Computed values

Formula & Symmetry & System & Theory & Remark & Theoretical minimum direct band gap [eV] & observed \\
\hline
Ga$_3$AlSe$_3$S & P3m1 & +1.5% (0001) biaxial strain, out-of-plane dimension fixed & SCAN+rVV10 & - & 1.306 & - \\
LaVS$_4$ & I4$_1$/a & - & DFT (r2SCAN) & - & 0.980 & - \\
Mg$_4$Zn$_3$O$_7$ & R$\bar{3}$m & R$\bar{3}$m ordered phase, 29% dissimilar pairs & LAK & - & 3.378 & - \\
uranic oxide & P6/mmm & - & WC & - & 0.473 & UO3 (P21): band gap 2.17 eV (experimental value quoted from Idriss) \\
kyanite (Al$_2$SiO$_5$) & P$\bar{1}$ & +1% (001) biaxial strain & DD-r2SCANH & doubtful: a label or description may not fit the structure that was computed & 9.664 & unstrained Al2SiO5 (kyanite, P-1): band gap 9.4 eV (300 K, normal-incidence specular reflectance) \\
Sr$_2$AuZn$_2$Sb$_3$ & P6$_3$/mmc & pressure: 0.5 GPa & B3LYP & doubtful & 0.177 & - \\
cadmium(II) selenide & Fm$\bar{3}$m & -1.5% uniaxial deformation along [001] & hybrid DFT (HSE06) & doubtful & 1.802 & unstrained CdSe (hexagonal, P63mc): band gap 1.74 eV \\
MoCl6 & P-31m & at 0.5 GPa & RS-DDH & - & 2.204 & - \\
Au$_2$MgSiSeTe$_3$ & P1 & - & TPSSh & - & 1.669 & - \\
Lu2CCl2 & R-3m & - & HSE06+D3(BJ) & - & 1.878 & - \\
Cs2YScTe4 & P-3m1 & - & DD-PBE0 & - & 2.329 & - \\
Cs$_2$PtTeO$_6$ & P$\bar{3}$m1 & - & hybrid DFT (HSE06) & - & 4.882 & - \\